Simulation summary

Task: estimate the HSE06 result for ordered PbZr0.75Ti0.25O3 [I4mm].
Answer: ΔHf -2.5 eV/atom

Task: estimate the r²SCAN result for the (110) surface of Ag24Sb7AsS32 [Cm].
Answer: surface energy γ 0.2 J/m^2

Q: What does r2SCAN+U+rVV10 give for SrLaFeTiO6 [F-43m]?
A: The atomic volume is 12 Å³ per atom.

Q: What does r²SCAN give for the (10-1) surface of KHg [P-1]?
A: The surface energy γ is 0.2 J/m^2.

Q: What does r2SCAN+rVV10 give for Sm16OsZn7Sb32 [I-42m]?
A: The shear modulus is 35 GPa and the E is 89 GPa.

Q: What does HSE06 give for CsAcHgTe3 [Cmcm]?
A: The calculated Eg is 1.8 eV.

Task: estimate the the study of a defect (r2SCAN+rVV10, against HSE06's band edges) result for chromium on the zirconium site (CrZr) in 1T-zirconium disulfide.
Answer: defect formation energy at mid-gap under the most favorable growth conditions 0.70 eV

Task: estimate the r²SCAN result for the (10-12) surface plane of NdPdAs [P63/mmc].
Answer: work function Φ 3.3 eV

Task: estimate the r2SCAN+D4 result for Bi4As2Se3 [P-3m1].
Answer: ΔHf -0.2 eV/atom

Measurements on Ca2Sb2O7 (Imma) find a bulk modulus of 154.6 GPa (295 K, high-pressure X-ray diffraction to 9.23 GPa).
Task: estimate the r²SCAN result for weberite calcium pyroantimonate.
Answer: bulk modulus 156 GPa

Task: estimate the r²SCAN result for SmMn6Ge6 [P6/mmm] (remark: 4f moments left out).
Answer: maximum local magnetic moment 2.48 μ_B, magnetisation μ0M 0.00 T, magnitude of the spin polarization at the Fermi level 0.00 % and energy by which FM order is favored over the best competing order -16 meV per magnetic atom

Task: estimate the r²SCAN result for La12Y11ScO24(O2)12 [Cm].
Answer: bulk modulus 141 GPa

Q: What does r2SCAN+rVV10 give for the (101) surface plane of CaRhBi [Pnma]?
A: The work function Φ is 3.2 eV.

Q: What does r²SCAN give for the (111) surface plane of Pd3Al [Pm-3m]?
A: The surface energy γ is 1.4 J/m^2.

Task: estimate the r²SCAN result for Ca7Bi3N2 [Cmmm].
Answer: total magnetic moment per atom 0.0 Bohr magnetons per atom

Task: estimate the r2SCANh result for NaBiSe2 [R-3m].
Answer: ΔHf -0.9 eV/atom